Simulation summary

compound & space group & system & expt. & theory & remark & result \\
\hline
In$_3$PAs$_2$ & P3m1, no. 156 & (11-20)-oriented surface, 4.3 Å film & bulk In3PAs2 (alloy, F-43m): band gap 0.7 eV (0 K, transmission edge and photoluminescence) & HSEsol & - & calculated bandgap 2.2 eV \\
TlVO$_3$ & R-3, no. 148 & - & - & PBEsol+U & doubtful & conduction-band effective mass 3.86 m0 \\
TaTiRu$_2$ & P4/mmm, no. 123 & - & - & DFT-PBEsol & - & unit-cell edge length a 3.073 Å; c lattice constant 6.248 Å; calculated density 12.13 g cm⁻³; mean nearest-neighbour (NN) spacing 2.660 Å; separation of the closest pair of atoms 2.643 Å \\
Cu$_2$InAlO$_4$ & P-3m1, no. 164 & (10-10)-oriented surface, 10.6 Å film & - & DFT (LDA) & doubtful: it includes the strain energy of another functional's geometry & surface energy per unit area 0.7 J m-2 \\
Pt$_2$SSe$_2$Te & Pm, no. 6 & - & - & PBE+D3(BJ) & - & density of electronic states g(E) within roughly 0.4 eV on either side of the Fermi level 0.292 states/eV per atom \\
delafossite LaCuO$_2$ & - & zinc at the copper position, 25% Zn & - & DFT-PBE & - & calculated width of the largest electronic gap close to E$_F$ 1.854 eV; calculated energy of the lowest unoccupied state relative to the highest occupied state 0.000 eV \\
LaAu & Pm-3m, no. 221 & - & - & DFT-PBEsol & - & calculated bandgap 0.0 eV \\
HfRu & - & thin film exposing the (110) face, about 11 Å thick & - & PBEsol+SOC & - & work function 4.4 eV \\
Ba$_2$ZrTiO$_6$ & Fm-3m, no. 225 & - & - & DFT-PBEsol & - & unit-cell edge length a 8.155 Å \\
beta-InSe & - & neutral oxygen in an interstitial position, under -4.5% of biaxial strain in the (0001) plane, 32-atom cell, In-rich & - & PBE+D4 & doubtful: it includes the strain energy of another functional's geometry & E$_{form}$ -0.3 eV \\
In$_2$NAs & R3m, no. 160 & cadmium at the indium position (3-fold site), under -2% of biaxial strain in the (0001) plane (on the ordered crystal's own axes), 7.14% Cd & - & PW91 & - & density of electronic states g(E) within roughly 0.4 eV on either side of the Fermi level 0.187 states/eV per atom \\
MnNbC$_2$ & P6$_3$/mmc, no. 194 & (10-10)-oriented surface, 7.3 Å film & - & DFT-PBEsol & doubtful & surface energy per unit area 2.3 J m-2 \\
Cs$_2$LiGaH$_5$F & Cm, no. 8 & - & - & DFT-PBEsol & - & Hill-averaged shear modulus G$_H$ 10.71 GPa; E$_{VRH}$ 25.96 GPa; maximum zone-centre vibrational frequency of the computational cell 1585 cm⁻¹; Poisson's ratio (Voigt–Reuss–Hill average) 0.212; polycrystalline longitudinal elastic wave velocity v$_l$ 2.784 km s⁻¹; v$_t$ (polycrystal) 1.683 km s⁻¹ \\
Ge7Si3 & Cm & As substituting for Si (site 2 of 3), 1 in 9 & - & DFT-PBEsol & - & unit-cell edge length a 6.912 Å; length of lattice vector b 3.979 Å; c lattice constant 16.29 Å; average distance from the dopant site to its 4 nearest neighbors 2.487 Å; volumetric strain based on volume per atom 0.712 % \\
MnNi$_4$ & I4/mmm, no. 139 & (110)-oriented surface, 6.9 Å film & - & PET-OMat-S (machine-learned potential) & - & surface energy per unit area 2.2 J m-2 \\
Ce$_3$ZrO$_8$ & Pm-3m, no. 221 & - & - & MACE-MPA-0 (machine-learned potential) & - & cell volume per atom 13 Å³ per atom \\
matlockite (PbFCl) & - & (100)-oriented surface, 6.1 Å film & - & PBE+SOC & - & EA 3.5 eV \\
ordered Mg$_{0.5}$Cd$_{0.5}$Cl$_2$ & C2/m, no. 12 & - & - & DFT (LDA) & - & hole eff. mass (directional harmonic avg.) 1.403 m0 \\
TaSi$_2$C$_3$ & P3m1, no. 156 & neutral tantalum monovacancy (site 1 of 2), 48-atom cell, from the pure elements & - & LAK & doubtful: it includes the strain energy of another functional's geometry & E$_{form}$ 3.3 eV \\
LiFeP & P4/nmm, no. 129 & copper at the iron position, 1 in 8 & - & DFT (LDA) & - & density of electronic states g(E) within roughly 0.4 eV on either side of the Fermi level 0.399 states/eV per atom \\
LiMnS2 & R-3m & (11-20) surface, 5.3 Å film & - & DFT-PBE & not the ground state & work function 4.6 eV \\
ThPt$_2$Si$_2$ & P4/nmm, no. 129 & - & - & DFT-PBEsol & - & cell volume per atom 18 Å³ per atom \\
Au & Fm-3m & (001) surface, 12.5 Å film & - & DFT (LDA) & - & density of electronic states g(E) within roughly 0.2 eV on either side of the Fermi level 0.330 states/eV per atom \\
CoNiSi4 & I41/amd & (110) surface, 7.6 Å film & - & DFT (LDA) & - & density of electronic states g(E) within roughly 0.2 eV on either side of the Fermi level 0.390 states/eV per atom \\